Simulation summary

compound, space group, system, functional, remark, result, experiment
trigonal In6PAs5, "P3m1, trigonal", "(0001) biaxial strain, ε = -2.4%", GFN1-xTB (tight binding), -, "energy relative to the unstrained cell 8.505 meV/atom; mean in-plane stress, positive in tension -2.055 GPa", -
ScTiAl2O6, P-3m1, -, PET-OMat-S (machine-learned potential), -, lowest optical phonon at the zone centre (negative if imaginary) 125.2 cm⁻¹, -
BiSbSe2Te, R3m, -1.2% biaxial strain in the (0001) plane, DFT-LDA, -, volume 28 Å³/atom, -
SnSi5C4Ge2, P3m1, -0.5% uniaxial strain along [1-100], vdW-DF-cx, -, calculated band gap 0.0 eV, -
CuAl2-type Ta2Ni, -, -, DFT (PBE), -, formation energy -0.2 eV/atom, -
tetragonal MgCo4O5, "I-4, tetragonal", -, MACE-MPA-0 (machine-learned potential), -, shear modulus (Hill average) 53.42 GPa; Young's modulus (Hill average) 144.2 GPa; elastic constant C11 216.4 GPa; elastic constant C12 122.5 GPa; elastic constant C13 142.0 GPa; elastic constant C33 196.6 GPa, -
orthorhombic TiMnGa2, "Cmmm, orthorhombic", -, r2SCAN meta-GGA, -, density of states within about 0.2 eV of the Fermi level 0.553 states/eV per atom; spin polarisation near the Fermi level 8.36 %; largest spin moment on one atom 3.196 μB, -
orthorhombic TiTaCu6, "Pmm2, orthorhombic", -, PET-MAD-S 1.6 (machine-learned potential), -, lowest optical phonon at the zone centre (negative if imaginary) 90.16 cm⁻¹, -
Pt2Si, Fm-3m, -, DFT (PBE), -, volume 16 Å³/atom, Pt2Si (I4/mmm): volume = 15.49 Å³/atom (diffraction)
monoclinic HfMo2N3, "C2/m, monoclinic", -, r2SCAN+rVV10, doubtful: it includes the strain energy of another functional's geometry, formation energy -1.0 eV/atom, -
B2NP, Pmm2, -, GFN1-xTB (tight binding), -, calculated smallest direct gap 1.386 eV, -
Ge5SiN8, R-3m, "+3% biaxial strain in the (0001) plane, other dimensions held", PBE+D3(BJ), doubtful: it includes the strain energy of another functional's geometry, energy relative to the unstrained cell 20.95 meV/atom, -
WTiSe4, -, isolated sheet, optB88-vdW, without LO-TO splitting, highest zone-center phonon 302 cm-1, -
tetragonal ordered Sn0.5Ge0.5S2, "I-4, tetragonal", uniaxial strain ∥ [100]: +0.8%, PBE0@PBE, -, calculated smallest direct gap 3.783 eV, -
ReO3-type aluminium trifluoride, -, "(001) biaxial strain, ε = -1%", GW (G0W0 from PBEsol), -, calculated smallest direct gap 13.31 eV, unstrained AlF3 (R-3c): band gap = 11.0 eV (approximate value)
tetragonal Ba2ZrSnO6, "P4/mmm, tetragonal", -, MACE-MPA-0 (machine-learned potential), -, lowest optical phonon at the zone centre (negative if imaginary) 72.83 cm⁻¹, -
hexagonal ordered Ta0.5Nb0.5N, "P-6m2, hexagonal", "P-6m2 ordering, 25% unlike pairs", PET-MAD-S 1.6 (machine-learned potential), -, transverse speed of sound in a polycrystal 3.941 km/s; elastic Debye temperature 589.7 K, -
trigonal Ti2HfCN2, "P3m1, trigonal", "(11-20) biaxial strain, ε = -4.5%", r2SCAN meta-GGA, -, density of states within about 0.2 eV of the Fermi level 0.301 states/eV per atom, -
orthorhombic KLiPdBr4, "Pmmm, orthorhombic", -, PET-OMAD-S (machine-learned potential), without LO-TO splitting, highest zone-center phonon 264 cm-1, -
monoclinic Na2Cr2B2O7, "P2_1/m, monoclinic", -, r2SCAN meta-GGA, -, magnetic moment 0.5 μB/atom, -
trigonal AuCuSn2, "P-3m1, trigonal", "(0001) biaxial strain, ε = +3%", RPBE, -, volume 23 Å³/atom, -
ordered GaTe0.5Se0.5, -, "isolated sheet, uniaxially strained by +4.5% along a shortest lattice vector", DFT-LDA, doubtful, ionization potential 5.7 eV, -
In2S2Se, Cc, -, PET-MAD-S 1.6 (machine-learned potential), -, lowest optical phonon at the zone centre (negative if imaginary) 55.70 cm⁻¹, -
tetragonal V4CrN5, "I4/m, tetragonal", -, r2SCAN meta-GGA, -, calculated band gap 0.0 eV, -